DFT results

r2SCAN predicts that TiZr6Bi (P3) has a ΔHf of -0.13 eV/atom.

G0W0+BSE predicts that AlGaNb2O8 (Cm) has an electron–hole binding energy of the lowest direct excitonic state of 1.063 eV, a spectral position of the lowest-energy bright exciton of 4.989 eV and a n_BSE(589 nm) of 2.070.

HSE06 predicts that TiV3Si2C6 (P3m1) (on the lattice of TiMo3Si2C6) (remark: doubtful: the average over energy may be far from the value at the Fermi level itself, and can even change the other way) has a density of states N(E) averaged over approximately EF ± 0.4 eV of 0.237 states/eV per atom.

PBEsol+DMFT gives CoPt (Pnma) a calculated band-gap energy of 0.00 eV. In experiments on CoPt (phase not stated), the band gap is 0 eV (metallic, no gap).

evGW0@PBEsol gives PdO2F2 (P-1) (at 2 GPa) a calculated band-gap energy of 2.71 eV.

r2SCAN predicts that D019 Fe3Ge has a magnetic moment of 1.79 μB per atom. In experiments on it, the saturation moment per atom is 1.637 μB (hexagonal DO19, 5 K, VSM magnetometry).

LDA predicts that Hf3V4N7 (C2/m) (same cell size and shape as Hf3Nb4N7) has a density of states N(E) averaged over approximately EF ± 0.4 eV of 0.329 states/eV per atom.

PBEsol gives CaLaYCu6 (P6/mmm) a density of states N(E) averaged over approximately EF ± 0.4 eV of 0.607 states/eV per atom.

rev-vdW-DF2 gives VTeSe (P-3m1) (same cell size and shape as SnTeSe) an average nearest-neighbour interatomic distance of 2.684 angstrom and a ⟨d⟩ from the V site to its 6 NNs of 2.710 angstrom.

r2SCAN gives MoIr3Co2 (P-6m2) (same cell size and shape as MoCu3Co2) a density of states N(E) averaged over approximately EF ± 0.2 eV of 0.703 states/eV per atom, a degree of spin polarisation around EF of -26.62 % and a maximum atom-resolved spin moment of 1.913 μB.

MACE-MPA-0 (machine-learned potential) predicts that Pb2TiSiO6 (P4/mmm) has a volume of 11.7 A^3/atom.

MACE-MPA-0 (machine-learned potential) gives NiCu2Al4 (Cmmm) a bulk modulus B of 128 GPa.

PBEsol gives ZrTiPd2Si2 (R3m) (+1.6% (11-20) biaxial strain) an onset of the high-absorption region (α ≥ 10/μm) of 1.472 eV, a reflectance at 589 nm of 59.53 %, a n at 589 nm of 5.164, an extinction coefficient at 589 nm of 3.612, a n at 193 nm of 1.291 and an extinction coefficient at 193 nm of 2.669.

PBEsol gives YSe (yttrium monoselenide) (Pm-3m) a ρ_calc of 6.509 g cm⁻³, a unit-cell parameter a of 3.499 angstrom and a ⟨d⟩ from the Y site to its 8 NNs of 3.030 angstrom.

PET-OMat-S (machine-learned potential) gives EuB6 (Pm-3m) a bulk modulus B of 147 GPa. Experiment gives it a bulk modulus of 141 GPa.

WC gives Ti2Pt6B (Fm-3m) (same cell size and shape as Ti2Co6B) a calculated band-gap energy of 0.00 eV.

PET-OMat-S (machine-learned potential) predicts that Hf3Fe2Ni (I4/mmm) (I4/mmm order with 67% unlike pairs) has a volume of 15.6 A^3/atom.

MACE-MPA-0 (machine-learned potential) predicts that BaPbTa2O6 (P4/mmm) has a volume of 14.0 A^3/atom.

HSE06+D3 gives Xe (xenon) (Fm-3m) (at 4 GPa) a calculated minimum direct band gap of 7.696 eV, a harmonic average of the effective mass of holes over crystal directions of 0.808 m₀, a Hill shear modulus of 8.03 GPa, a Hill-averaged Young's modulus of 21.25 GPa, an elastic stiffness coefficient c11 of 25.61 GPa and an elastic stiffness coefficient c12 of 17.25 GPa. Measurements on Xe (fcc, Fm-3m) at ambient pressure find a band gap of 9.3 eV.

r2SCAN predicts that AlBiO3 (C2/m) (-1% biaxial strain in the (001) plane) has an electron effective mass of 0.72 m₀.

DD-r2SCANH predicts that beta-zinc tetraborate has a calculated minimum direct band gap of 9.674 eV.

r2SCAN gives CoSnO3 (R-3) (-3% uniaxial strain along [0001]) a volume of 11.2 A^3/atom.

HSE06 predicts that Th3P4-type hafnium(IV) nitride (under uniaxial strain of -1.2% in the [111] direction) has a volume of 10.7 A^3/atom. When unstrained Hf3N4 (I-43d) is measured, the volume is 10.75 Å³/atom (diffraction).

vdW-DF-cx gives FeIr6Al (P4/mmm) (spins up-up-down) a magnetic moment of 0.10 μB per atom.

TASK gives Pb2Hf2ZrO8 (C2/m) a harmonic average of the effective mass of holes over crystal directions of 0.816 m₀.

PBEsol+D3 gives CsCl-type strontium oxide (at 15 GPa) an electron effective mass of 0.42 m₀. Experiment gives SrO (Fm-3m) at ambient pressure an electron mass of 0.77 m_e (polaron, Hall mobility).

BEEF-vdW gives TaW2Co (Fm-3m) (remark: not the ground state) a lowest zone-centre optic mode frequency (negative when imaginary) of 124.9 cm⁻¹.

HSE06 predicts that Y2C3N6 (R-3c) (+3.6% (0001) biaxial strain) has a calculated band-gap energy of 5.20 eV.

HSE06 predicts that Cu2ZnSnS4 (CZTS) (Pmn2_1) has a unit-cell parameter a of 7.651 angstrom, a lattice constant b of 6.669 angstrom, a c-axis length of 6.330 angstrom, a ρ_calc of 4.518 g cm⁻³, an average nearest-neighbour interatomic distance of 2.337 angstrom and a shortest Zn–X distance (X in the first shell) of 2.347 angstrom. Measurements on Cu2ZnSnS4 (I-4) find a density of 4.404 g/cm³ (single crystal).

r2SCAN gives delta-MoN (P63mc) (at 5 GPa) a volume strain εV of -1.395 %.

r2SCAN+rVV10 gives In5PAs3Sb (Imm2) a ΔHf of -0.30 eV/atom.

TASK predicts that InGeS3 (C2/m) has a calculated band-gap energy of 1.42 eV.